{"formula": "Ti₃NbB₄ (titanium niobium boride)", "sg": "Pm", "case": "biaxially strained by -1.2% in the (010) plane", "xc": "DFT (PBE)", "calculated band gap [eV]": 0.0}
{"formula": "Y5Al3N8", "sg": "C2/m", "xc": "DFT (PBEsol)", "remark": "doubtful: this method may have relaxed the cell to another structure than the given one", "calculated band gap [eV]": 0.4}
{"formula": "ScGaO₃ (scandium gallium oxide)", "sg": "P6₃/mmc", "xc": "hybrid DFT (HSE06)", "calculated band gap [eV]": 4.7}
{"formula": "tetragonal SrSnO3", "sg": "I4/mcm", "xc": "DFT (r2SCAN)", "calculated band gap [eV]": 2.1, "measured": "SrSnO3 (Pnma): optical gap = 3.88 eV (298 K, direct allowed, undoped sample, UV-visible absorption)"}
{"formula": "LaNbO4", "sg": "P-4m2", "xc": "revPBE", "calculated band gap [eV]": 1.4, "measured": "LaNbO4 (monoclinic fergusonite, C2/c): band gap = 4.35 eV (powder, UV-vis diffuse reflectance)"}
{"formula": "Zn₂NCl", "sg": "P3m1", "case": "(0001) plane strained biaxially by +2%, remaining dimensions unchanged", "xc": "PBEsol0", "calculated band gap [eV]": 1.7, "measured": "unstrained Zn2NCl (Pna21): band gap = 3.21 eV"}
{"formula": "LuTaS₂ (lutetium tantalum sulfide)", "sg": "R3̄m", "xc": "DFT (PBE)", "calculated band gap [eV]": 0.0}
{"formula": "Ag₂Ga₂SeTe₃", "sg": "Fmm2", "xc": "DFT (PBE)", "calculated band gap [eV]": 0.0}
{"formula": "Ca-Zr-Ag-Pb compound CaZrAg₂Pb₂", "sg": "P6̄2m", "case": "at a pressure of 4 GPa", "xc": "PW91", "calculated band gap [eV]": 0.0}
{"formula": "InGaO3", "sg": "R3c", "case": "-0.8% biaxial strain in the (11-20) plane", "xc": "DFT (r2SCAN)", "calculated band gap [eV]": 2.4, "measured": "unstrained InGaO3 (β-Ga2O3 type, C2/m): band gap = 3.3 eV (approximate)"}
{"formula": "Al-In-Mn-Ni compound AlInMnNi", "sg": "P4/mmm", "xc": "DFT (LDA)", "calculated band gap [eV]": 0.0}
{"formula": "zinc tantalate", "sg": "C2/m", "case": "at a pressure of 5 GPa", "xc": "DFT (PBEsol)", "calculated band gap [eV]": 3.7, "measured": "ZnTa2O6 (Pbcn) at ambient pressure: band gap = 4.36 eV"}